Computed values

When the neutral silver vacancy (10-fold site) in hessite (silver telluride) (24-atom cell, Ag-rich) is calculated with optB88-vdW (remark: doubtful: it includes the strain energy of another functional's geometry), the defect formation energy is 0.11 eV.
When W2GeSi3 (Amm2) is calculated with PET-OMAD-S (machine-learned potential), the Voigt–Reuss–Hill shear modulus is 161.3 GPa and the VRH-averaged elastic modulus E is 384.4 GPa.
We ran GGA-PBE on a freestanding sheet of CrPt3Se8 (remark: not the ground state) and found that its largest atomic spin magnetic moment is 2.565 Bohr magnetons.
We ran r²SCAN on omega-zirconium(0001) surface (No. 191) (14.5 Å film) and found that its work function is 3.27 eV. When Zr (P63/mmc) is measured, the work function is 4.21 eV (polycrystal, thermionic).
We ran PBEsol+D3+SOC on the (0001) surface of GaP (R-3m) (12.6 Å film) and found that its work function is 4.47 eV. As measured, GaP (F-43m) has a work function of 4.7 eV.
When ordered RbBr0.5I0.5 (No. 123) is calculated with HSE06@PBE, the calculated E_gap is 4.37 eV.
When neutral antisite antimony on the tellurium sublattice (3-fold site) in a sheet of antimony telluride (Sb2Te3) (under -2% of biaxial strain in its plane, 45-atom cell) is calculated with GGA-PBE, the work function is 4.88 eV.
When PbCdSSe (No. 160) is calculated with r²SCAN, the calculated E_g^dir is 1.646 eV.
We ran GGA-PBE on a freestanding sheet of rhombohedral germanium selenide (2 layers) (remark: doubtful) and found that its electron affinity χ is 3.48 eV. In the lab, GeSe (Pnma) shows an electron affinity of 4.27 eV (ionisation energy less the band gap).
We ran GGA-PBEsol on In4Ga2As5P (Cm) (remark: doubtful: it relaxed to a cell whose proportions differ from the given one's by over 8%) and found that its ΔH_mix relative to In2GaP3 (Imm2) and In2GaAs3 (Imm2) is 5.258 meV per atom.
We ran LDA on a sheet of MoTe2 (P21/m) (1 layer) (remark: doubtful: it includes the strain energy of another functional's geometry) and found that its formation energy per atom is -0.22 eV atom⁻¹.
When an arsenic-on-selenium substitution in tantalum diselenide (TaSe2) (No. 194) (1 in 16) is calculated with PBE+D3(BJ), the density of states within about 0.4 eV of the Fermi energy is 0.664 states/eV per atom.
We ran HSE06@PBE on the (11-20) face of lanthanum yttrium oxide (LaYO3) (No. 164) (5.7 Å film) and found that its calculated E_gap is 3.82 eV.
We ran rigid-ion Morse (force field) on thortveitite-type scandium disilicate(110) surface (10.1 Å film) and found that its surface energy γ is 1.15 J/m^2.
When the neutral gallium vacancy in ordered GaSb0.25As0.75 (No. 215) (32-atom cell, from the pure elements) is calculated with GGA-PBEsol, the defect formation energy is 2.63 eV.
We ran GGA-PBEsol on the (11-20) surface of In2GaAs2Sb (P3m1) (4.3 Å film) and found that its surface energy γ is 0.38 J/m^2.
When GaAl2As3 (No. 71) is calculated with r²SCAN, the density of states within about 0.2 eV of the Fermi energy is 0.436 states/eV per atom.
We ran GGA-PBE on NaMo3S3(0001) surface (No. 176) (6.6 Å film) and found that its surface energy γ is 0.96 J/m^2.
When a neutral F vacancy (next to 1 Ba and 2 Sr) in BaSrF4 (Pmn21) (24-atom cell) is calculated with GGA-PBE, the net spin magnetization integrated over the cell is 1 Bohr magnetons and the largest atomic spin magnetic moment is 0.026 Bohr magnetons.
We ran GGA-PBE on neutral antisite selenium on the tellurium sublattice in Hf2SSe2Te (No. 156) (24-atom cell, from the pure elements) (remark: doubtful: it includes the strain energy of another functional's geometry) and found that its defect formation energy is -0.92 eV.
When a chlorine-on-selenium substitution in Cd3SeTe2 (No. 119) (11.1% Cl) is calculated with PBE+D3, the calculated largest E_g near the Fermi energy is 0.616 eV and the calculated ε(lowest unoccupied) − ε(highest occupied) is 0.000 eV.
We ran GGA-PBE on an antimony-on-silicon substitution in ordered TaSi0.5Ge0.5 (No. 44) (1 in 8) and found that its density of states within about 0.4 eV of the Fermi energy is 0.435 states/eV per atom.
We ran GGA-PBE on TaTiO4 (Cmmm) and found that its density of states within about 0.2 eV of the Fermi energy is 0.522 states/eV per atom, its spin polarization near E_F is 58.85 % and its largest atomic spin magnetic moment is 0.400 Bohr magnetons.
When the neutral oxygen vacancy in RbKSn2O3 (No. 166) (under +1% of biaxial strain in the (0001) plane (on the ordered crystal's own axes), 28-atom cell) is calculated with PBE0@PBE, the calculated largest E_g near the Fermi energy is 1.885 eV and the calculated ε(lowest unoccupied) − ε(highest occupied) is 1.885 eV.
When a sheet of SnGeSe2 (P21/m) (1 layer) is calculated with GGA-PBEsol, the electron affinity χ is 4.05 eV.
When tetragonal stannous fluoride(001) surface (10.3 Å film) is calculated with SevenNet-l3i5 (machine-learned potential), the surface energy γ is 0.15 J/m^2.
When the neutral antimony vacancy (next to 2 Al and 2 Ga) in Ga2AlSb3 (No. 8) (30-atom cell, from the pure elements) is calculated with GGA-PBEsol (remark: doubtful), the defect formation energy is 2.84 eV.
We ran GGA-PBEsol on neutral boron in an interstitial position in TiCo2NiSi5 (No. 44) (36-atom cell, from the pure elements) and found that its defect formation energy is 0.92 eV.
When a neutral Co-on-Fe antisite in FeCoNi (P3m1) (27-atom cell, from the pure elements) is calculated with MACE-MPA-0 (machine-learned potential), the defect formation energy is -0.12 eV.
When the (100) surface of MoCo2B4 (Immm) (7.6 Å film) is calculated with LDA, the density of states within about 0.2 eV of the Fermi energy is 0.503 states/eV per atom.
We ran GGA-PBEsol on w-boron nitride(10-10) surface (No. 186) (4.4 Å film) and found that its ionization potential (IP) is 5.74 eV.
We ran GGA-PBE on TiIrO4 (No. 65) and found that its density of states within about 0.2 eV of the Fermi energy is 0.374 states/eV per atom.